{"compound": "TiV₃O₆", "space_group": "R3", "method": "vdW-DF-cx", "remark": "doubtful: it includes the strain energy of another functional's geometry", "E_form [eV atom⁻¹]": -2.7}
{"compound": "cubic magnesium stannide", "system": "+4.5% shear strain between [001] and [110]", "observed": "unstrained Mg2Sn (antifluorite, Fm-3m): highest zone-centre phonon = 221 cm⁻¹ (ceramic, 300 K, Raman spectroscopy)", "method": "r²SCAN", "remark": "without LO-TO splitting", "highest Γ-point phonon frequency [cm-1]": 232}
{"compound": "InHF₂", "space_group": "P4/mmm", "method": "SevenNet-0 (machine-learned potential)", "E_form [eV atom⁻¹]": -1.5}
{"compound": "beta-GaAlO₃", "system": "+1.5% uniaxial strain along [010]", "method": "MACE-MPA-0+D3(BJ) (machine-learned potential)", "strain energy Es [meV atom⁻¹]": 1.912, "applied uniaxial stress (σ > 0 for tension) [GPa]": 4.036}
{"compound": "Sn₂SiGe₇C₁₀", "space_group": "C2", "method": "HSE06", "calculated VBM–CBM gap [eV]": 2.2}
{"compound": "ScGe₂GaTe₅", "space_group": "P3m1", "system": "-1% biaxial strain in the (0001) plane", "method": "rVV10", "density of states within about 0.2 eV of the Fermi energy [states/eV per atom]": 0.401, "strain energy Es [meV atom⁻¹]": 1.047, "mean biaxial stress (tension positive) [GPa]": -0.573}
{"compound": "Ta₂Nb₂CN₃", "space_group": "P3m1", "method": "PET-OMat-S (machine-learned potential)", "volume per atom [Å³/atom]": 11}
{"compound": "Sc₂InAlN₄", "space_group": "Cmmm", "method": "PBE", "remark": "doubtful", "total (electronic + ionic) dielectric constant": 51}
{"compound": "Li2PbHfSe4", "space_group": "Pmm2", "system": "at 3 GPa", "method": "WC", "volume per atom [Å³/atom]": 21}
{"compound": "TiSeTe", "system": "freestanding sheet, on the lattice of MoSeTe", "method": "PET-OMAD-S (machine-learned potential)", "remark": "without LO-TO splitting", "highest Γ-point phonon frequency [cm-1]": 319}
{"compound": "Ti₄CN₃", "space_group": "Pmmm", "system": "at 3 GPa", "method": "PBEsol", "unit-cell edge length a [Å]": 2.977, "b [Å]": 4.209, "unit cell dimension c [Å]": 11.92, "calculated density [g/cm^3]": 5.459, "⟨dNN⟩ [Å]": 2.097}
{"compound": "CrSO₃F", "space_group": "Pnma", "method": "r²SCAN", "magnetic moment [μB per atom]": 0.0}
{"compound": "Zn4S3O", "space_group": "Cm", "system": "+1.2% biaxial strain in the (010) plane", "method": "PBEsol", "unit-cell edge length a [Å]": 13.62, "b [Å]": 3.628, "unit cell dimension c [Å]": 6.366, "calculated density [g/cm^3]": 4.455, "⟨dNN⟩ [Å]": 2.160, "smallest first-neighbour distance of oxygen [Å]": 2.023}
{"compound": "Na₆SbBi", "space_group": "P6̄m2", "method": "PBE", "remark": "doubtful", "C44 [GPa]": 7.56, "ν (Hill average)": 0.245, "isotropic aggregate VP [km/s]": 3.155, "vt (polycrystal) [km/s]": 1.834, "Debye temperature from elastic constants [K]": 193.3}
{"compound": "Mg₂ZnO₃", "space_group": "C2/m", "method": "r2SCAN0", "remark": "doubtful: it includes the strain energy of another functional's geometry", "energy relative to the Immm ordering [meV atom⁻¹]": 0.653}
{"compound": "Hf₂ZrNbO₈", "space_group": "P4̄m2", "system": "+2.4% biaxial strain in the (001) plane", "method": "PBEsol", "strain energy Es [meV atom⁻¹]": 22.01, "mean biaxial stress (tension positive) [GPa]": 13.55}
{"compound": "Ga₃B₃N₅As", "space_group": "Cm", "system": "+2.4% uniaxial strain along [100]", "method": "r²SCAN", "calculated VBM–CBM gap [eV]": 0.7}
{"compound": "Ge2SbInO5", "space_group": "P3m1", "method": "SevenNet-0 (machine-learned potential)", "remark": "doubtful: it includes the strain energy of another functional's geometry", "E_form [eV atom⁻¹]": -1.0}
{"compound": "InGa₄Sb₅", "space_group": "I4̄m2", "method": "PET-OMAD-S+D3(BJ) (machine-learned potential)", "incompressibility [GPa]": 52}
{"compound": "Ga₄TeSe₂S", "system": "freestanding sheet", "method": "r²SCAN", "remark": "doubtful", "ionization energy [eV]": 5.8}
{"compound": "boron antimonide", "system": "freestanding sheet", "method": "HSEsol", "ionization energy [eV]": 4.8}
{"compound": "Sc₅GaN₆", "space_group": "C2/m", "system": "on the lattice of Sc5InN6", "method": "RPBE", "conduction-band effective mass [m_e]": 0.30}
{"compound": "ZrSeTe", "system": "sheet, on the lattice of TiSeTe", "method": "HSE06", "remark": "doubtful: this k-mesh is coarse for a metal", "work function [eV]": 4.7}
{"compound": "NiLiSe2S2", "space_group": "P2/m", "method": "PET-OMat-S (machine-learned potential)", "E_form [eV atom⁻¹]": -0.4}
{"compound": "cubic rubidium telluride", "method": "PET-MAD-S 1.6 (machine-learned potential)", "volume per atom [Å³/atom]": 52}
{"compound": "ScAlN₂", "space_group": "P6̄m2", "method": "PBEsol", "volume per atom [Å³/atom]": 12}
{"compound": "HfNbV₂O₈", "space_group": "P2", "method": "PBE", "E_form [eV atom⁻¹]": -2.7}
{"compound": "Zr₃Ta₃C₄Ge₂", "space_group": "P3m1", "method": "LDA", "density of states within about 0.4 eV of the Fermi energy [states/eV per atom]": 0.548}
{"compound": "Sr2Ca2As2O", "space_group": "Cmm2", "system": "-1% biaxial strain in the (100) plane", "method": "r²SCAN", "unit-cell edge length a [Å]": 6.676, "b [Å]": 15.75, "unit cell dimension c [Å]": 6.615, "calculated density [g/cm^3]": 4.023, "⟨dNN⟩ [Å]": 2.632, "smallest first-neighbour distance of strontium [Å]": 2.416}
{"compound": "Al₆InN₇", "space_group": "R3̄m", "method": "PET-OMat-S (machine-learned potential)", "E_form [eV atom⁻¹]": -1.0}
{"compound": "yttrium niobate", "space_group": "P4̄m2", "method": "PBEsol", "remark": "doubtful", "conduction-band effective mass [m_e]": 0.60}
{"compound": "W₂MoGeSi₅", "space_group": "Cm", "method": "PBEsol", "remark": "doubtful: it includes the strain energy of another functional's geometry", "E_form [eV atom⁻¹]": -0.4}